With LDA+SOC, we obtain for monoclinic GaB₂N₂Sb (Cm, No. 8) (at 8 gigapascals) a DOS near E_F (about ±0.2 eV) of 0.263 states/eV per atom.
Calculations on monoclinic ordered Sc₀.₂₅Al₀.₇₅N (Pm, No. 6) with DFT-PBEsol (remark: doubtful: it includes the strain energy of another functional's geometry) yield a configurational energy relative to the ordered Cm structure containing 42% unlike pairs of -13.88 meV per atom.
With vdW-DF-cx, we obtain for tetragonal Ba₂SrSn₃O₉ (P4/mmm, No. 123) (remark: doubtful: it includes the strain energy of another functional's geometry) a ΔE_f of -2.40 eV per atom.
Calculations on NbW3Se8 (Imm2) (-2% biaxial strain in the (010) plane) with PBE+D3(BJ) (remark: doubtful) yield a DOS near E_F (about ±0.4 eV) of 0.285 states/eV per atom.
Calculations on cubic NaMgNdHg (F4̄3m, No. 216) with SevenNet-l3i5 (machine-learned potential) (remark: not the ground state) yield a bulk modulus B_0 of 37 GPa.
With DFT-PBE, we obtain for orthorhombic Mn₃Fe₉Co₄ (Pmmm, No. 47) a ΔE_f of 0.03 eV per atom.
Calculations on orthorhombic ordered Hf₀.₅Ti₀.₅S₂ (Cmmm, No. 65) with DFT-PBE yield a cell parameter a of 8.445 Å, a b of 8.519 Å, a length of lattice vector c of 3.570 Å, a mass per unit volume of 4.585 g/cm^3, an avg. NN distance r_NN of 2.450 Å and a smallest first-neighbour distance of titanium of 2.405 Å.
Calculations on CdI2-type MgI₂ (P3̄m1, No. 164) with PET-OMAD-S+D3(BJ) (machine-learned potential) yield a volume per atom of 31.0 A^3/atom. Experiment gives it a volume of 34.18 Å³/atom (150 K, diffraction).
Calculations on rhombohedral CuHFCl (R3m, No. 160) (under biaxial strain of -1% in the (0001) plane) with DFT (LDA) yield a volume per atom of 15.2 A^3/atom.
With DFT-PBEsol, we obtain for monoclinic ordered Ta₀.₂₅Nb₀.₇₅P (C2, No. 5) (+1% uniaxial strain parallel to [100]) a volume per atom of 15.6 A^3/atom.
With PET-MAD-S 1.6 (machine-learned potential), we obtain for an isolated sheet of LuNbS₆ (uniaxial strain ε_yy = +1.5%, y in-plane and ⊥ shortest lattice vector) an energy relative to the unstrained structure of 1.337 meV per atom and a 2D uniaxial stress σ (positive in tension) of 1.258 N/m.
With PBE0@PBE, we obtain for pyrite-type CdSe2 (Pa-3) a theoretical direct band gap of 2.232 eV.
With PET-MAD-S 1.6 (machine-learned potential), we obtain for monoclinic TaVCN (Cm, No. 8) a lowest zone-center optical phonon frequency (negative if imaginary) of 213.6 1/cm.
Calculations on cubic Sn₇C (P4̄3m, No. 215) with DFT-PBE yield a lowest zone-center optical phonon frequency (negative if imaginary) of 37.39 1/cm.
With DFT (LDA), we obtain for monoclinic HfZr₅N₆ (C2/m, No. 12) a ΔE_f of -2.44 eV per atom.
With MACE-MPA-0 (machine-learned potential), we obtain for hexagonal CaAgAs (P6₃/mmc, No. 194) a volume per atom of 22.7 A^3/atom. As measured, CaAgAs (P-62m) has a volume of 21.32 Å³/atom (diffraction).
With DFT-PBEsol, we obtain for a sheet of NiO (-2.4% uniaxial strain in its plane, at right angles to a shortest lattice vector) an avg. NN distance r_NN of 1.842 Å, a separation of the outermost nuclei along the surface normal of 0.087 Å, a smallest first-neighbour distance of oxygen of 1.842 Å, a longest O bond length in the first coordination shell of 1.908 Å and a transverse in-plane strain ε_trans of 1.123 %.
Calculations on rhombohedral TaMoCN (R3m, No. 160) with DFT-PBEsol yield a DOS near E_F (about ±0.2 eV) of 0.350 states/eV per atom and an average Fermi velocity of 5.765 10⁵ m/s.
With PET-MAD-S 1.6 (machine-learned potential), we obtain for monoclinic Ta₄VCN₄ (Cm, No. 8) (+1.5% uniaxial strain parallel to [001]) an energy relative to the unstrained structure of 3.773 meV per atom and a uniaxial stress σ (positive in tension) of 7.261 GPa.
With LAK, we obtain for B1 InN a Hill-averaged shear modulus G_H of 100.3 GPa, a Hill Young's modulus E_H of 251.8 GPa, a C11 of 267.4 GPa, a C12 of 122.9 GPa and a C44 of 125.0 GPa.
Calculations on PbGeSSe (Pmc21) (-1% biaxial strain in the (010) plane) with PW91 (remark: doubtful) yield a m_e* of 0.22 m_e.
Calculations on trigonal ordered InSe₀.₇₅S₀.₂₅ (P3m1, No. 156) (under biaxial strain of -2% in the (0001) plane) with PBE+D3(BJ) yield a cell parameter a of 3.907 Å, a length of lattice vector c of 16.66 Å, a mass per unit volume of 5.490 g/cm^3, an avg. NN distance r_NN of 2.606 Å, a smallest first-neighbour distance of selenium of 2.627 Å and a longest Se bond length in the first coordination shell of 2.630 Å.
Calculations on orthorhombic Ga₆P₂AsSb₃ (Pmm2, No. 25) with DFT (r2SCAN) (remark: without LO-TO splitting) yield a highest-frequency Γ mode without LO–TO splitting of 338 1/cm.
With DFT-PBEsol, we obtain for monoclinic Au₃Ag₂In₂Sb₃ (Pm, No. 6) a volume per atom of 22.4 A^3/atom.
With DFT-PBE, we obtain for B2 ErZn (Pm-3m) (+2% uniaxial strain along [110]) a DOS near E_F (about ±0.2 eV) of 8.001 states/eV per atom, an average Fermi velocity of 0.468 10⁵ m/s, a spin polarization around the Fermi energy of -92.23 % and a highest spin moment of any atom of 2.403 μ_B.
With HSE06@PBE, we obtain for alpha-GeTe (R3m) (+3% biaxial strain in the (0001) plane) a theoretical direct band gap of 0.707 eV.
With DFT (r2SCAN), we obtain for hexagonal Mn₅Si₃ (P6₃/mcm, No. 193) (under biaxial strain of -1.5% in the (0001) plane) a volume per atom of 10.7 A^3/atom. Experimentally, unstrained Mn5Si3 (P63/mcm) has a volume of 12.44 Å³/atom (diffraction).
Calculations on CsSr2AsCl2 (P-6m2) with MACE-MPA-0 (machine-learned potential) yield a C44 of 7.62 GPa, a Hill-averaged Poisson ratio of 0.274, a longitudinal wave velocity of the polycrystalline aggregate of 2.996 km/s, a transverse acoustic velocity v_T in polycrystalline form of 1.673 km/s and an elastic-constant Debye temperature T_D of 168.9 K.
Calculations on orthorhombic ScTi₃C₄ (Cmmm, No. 65) (under biaxial strain of +3% in the (010) plane) with DFT-PBEsol yield a DOS near E_F (about ±0.2 eV) of 0.275 states/eV per atom, an energy relative to the unstrained structure of 28.38 meV per atom and an average in-plane normal stress (+ tensile, − compressive) of 13.82 GPa.
With DFT-PBE, we obtain for AgCuS (P4/nmm) (at 12 GPa) (remark: doubtful) a DOS near E_F (about ±0.2 eV) of 0.066 states/eV per atom.
Calculations on ScTe (Fm-3m) with r2SCAN+SOC yield a DOS near E_F (about ±0.2 eV) of 0.751 states/eV per atom and an average Fermi velocity of 5.599 10⁵ m/s.
With DFT-PBEsol, we obtain for Co2RhPt (P3m1) a mass per unit volume of 13.55 g/cm^3, an avg. NN distance r_NN of 2.536 Å, a cell parameter a of 2.644 Å, a length of lattice vector c of 16.83 Å and an average nearest-neighbor distance at the 12-coordinate Co site of 2.579 Å.